* wurtzite copper(I) chloride, (0001) plane strained biaxially by -1.5%: GFN1-xTB (tight binding) (remark: without LO-TO splitting) maximum zone-center phonon frequency (no LO-TO splitting) 260 1/cm [observed: unstrained CuCl (F-43m): highest zone-centre phonon = 166 cm⁻¹ (4.2 K, inelastic neutron scattering)]
* wurtzite cadmium telluride: DFT (PBEsol) min. optical phonon freq. at Γ (imag. as negative) 26.94 1/cm